With DFT-PBE, we obtain for a sheet of MoS2 (+1.5% biaxial strain in its plane) a m$_{e}$* of 0.41 mₑ. Calculations on Ga$_{6}$AsN$_{5}$ [P31m] (-0.8% biaxial strain in the (0001) plane) with DFT-PBE yield a m$_{e}$* of 0.11 mₑ. With PW91, we obtain for AgScPt$_{3}$O$_{8}$ [R3m] a m$_{e}$* of 1.42 mₑ. Experimentally, unstrained CuI (F-43m) has an electron mass of 0.3 m_e (quoted handbook value). With GFN1-xTB (tight binding), we obtain for γ-copper iodide (-1% biaxial strain in the (111) plane) a m$_{e}$* of 0.16 mₑ. Calculations on ordered ZnTe$_{0.5}$S$_{0.25}$Se$_{0.25}$ [P1] with DFT-PBEsol yield a m$_{e}$* of 0.10 mₑ. With WC, we obtain for ScYN$_{2}$ [P3m1] a m$_{e}$* of 0.68 mₑ. Calculations on MgSn$_{5}$O$_{6}$ [Cm] with PBE+D3(BJ) yield a m$_{e}$* of 0.31 mₑ. With DFT (LDA), we obtain for PbSiN$_{2}$ [P3m1] (-1% biaxial strain in the (0001) plane) (remark: doubtful) a m$_{e}$* of 0.58 mₑ.